Simulation summary

According to PBEsol, CuAsO2 (P4mm) has a calculated band gap of 0.00 eV. According to PET-OMat-S+D3(BJ) (machine-learned potential), Rb2ScAgBr6 (P4/mmm) (P4/mmm order with 67% unlike pairs) has a volume of 32.5 Å³/atom. At the SevenNet-0 (machine-learned potential) level, La2ScLuO6 (P3m1) shows an elastic constant C11 of 151.3 GPa, an elastic constant C12 of 160.9 GPa, an elastic constant C13 of 63.46 GPa, an elastic constant C33 of 121.4 GPa and an elastic constant C44 of 41.58 GPa. According to MACE-MPA-0 (machine-learned potential), Sn3Ge3N8 (R-3m) has a volume of 11.8 Å³/atom. At the PBE level, WIrO5 (I4mm) shows a volume of 17.2 Å³/atom. According to r2SCAN, V3NbO8 (Cm) has a largest spin moment on one atom of 1.680 μB. At the PBE0 level, Al2InSc3N6 (P4mm) (biaxially strained by +1.6% in the (001) plane) shows a calculated band gap of 2.25 eV. At the PBEsol level, Sn2SiGeO8 (Pmmm) (biaxially strained by -0.5% in the (001) plane) shows a lattice constant a of 2.991 Å, a lattice constant b of 6.382 Å, a lattice constant c of 6.548 Å, a density of 6.192 g/cm³, a mean distance to the nearest neighbour of 1.900 Å and a shortest distance from Sn to its first shell of neighbours of 1.976 Å. At the PBE+D3(BJ) level, ZnTe (-1.5% [110] uniaxial strain) shows a volume of 28.0 Å³/atom. In the lab, unstrained ZnTe (F-43m) shows a volume of 28.22 Å³/atom (diffraction). At the PBEsol level, NiFeB2 (I-4m2) shows a magnetic moment of 0.25 μB/atom. According to PBEsol, MoSi3C4 (P3m1) has a bulk modulus of 221 GPa. According to SCAN, Pb2Cd3Pt3 (Pmm2) (remark: doubtful) has a density of states within about 0.2 eV of the Fermi level of 0.351 states/eV per atom. According to PET-MAD-S 1.6 (machine-learned potential), Ti6NbN7 (R-3m) has a volume of 9.7 Å³/atom. According to PET-OMat-S (machine-learned potential), ZnSbS (Pnma) (remark: without LO-TO splitting) has a highest zone-center phonon of 290 cm-1. According to SevenNet-l3i5 (machine-learned potential), Al3Ga2In2P7 (I-4m2) has a volume of 22.4 Å³/atom. At the PBE0@PBE level, Bi2Hg3S2Cl8 (C2/m) (biaxially strained by -2% in the (001) plane) shows a calculated band gap of 4.81 eV. As measured, unstrained Bi2Hg3S2Cl8 (C2/m) has an optical gap of 3.26 eV (at an unstated temperature, by optical measurement).